GaSe (gallium selenide) (space group F$\bar{4}$3m) by DFT-LDA -> volume 28.0 Å³/atom; vs lab value: GaSe (P63/mmc): volume = 24.24 Å³/atom (diffraction)
Na$_2$TiWO$_6$ (space group R3) by DFT (PBE) -> volume 11.6 Å³/atom
MnCo$_3$ (space group P4/mmm), +2% biaxial strain in the (001) plane by revPBE -> volume 12.1 Å³/atom
bcc molybdenum by WC -> volume 15.5 Å³/atom; vs lab value: volume = 15.59 Å³/atom (diffraction)
stannite CuZn$_2$GaSe$_4$ by r2SCAN meta-GGA -> volume 22.3 Å³/atom
ordered Sn$_{0.5}$Ge$_{0.5}$S$_2$ (space group Cmmm) by MACE-MPA-0 (machine-learned potential) -> volume 22.2 Å³/atom
ordered In$_{0.25}$Ga$_{0.75}$Te (space group P3m1) by PBE+D3(BJ) -> volume 31.1 Å³/atom
Ti2N2O (space group Cmc21) by DFT (PBEsol) -> volume 16.3 Å³/atom